Simulation summary

r²SCAN+U+rVV10 shifted to the HSE06 gap run on TiGe2F8 (C2/m) finished: zero-frequency electronic refractive index = 1.73, electronic contribution to the dielectric constant = 3.00, 589 nm refractive index = 1.77, optical birefringence (λ → ∞) = 0.079, birefringence at a wavelength of 589 nm = 0.092, Abbe coefficient = 23
r2SCAN meta-GGA run on EuRbPO4 (Pnma) finished: 4p-projected electron count per Rb site in the occupied bands = 5.9, occupied Rb 4p band center relative to the valence band maximum = -12.87 eV, 5d-projected electron count per Eu site in the occupied bands = 0.7, occupied Eu 5d band center relative to the valence band maximum = -6.88 eV, 4f-projected electron count per Eu site in the occupied bands = 7.0, occupied Eu 4f band center relative to the valence band maximum = -0.09 eV
r2SCAN meta-GGA run on In3RhY3Ge2 (P-62m) finished: V/N = 21.9 Å^3/atom
r²SCAN+rVV10 run on C4H8B8N2 (C2/c) finished: V/N = 10.0 Å^3/atom [experiment: volume = 10.68 Å³/atom (173 K, diffraction)]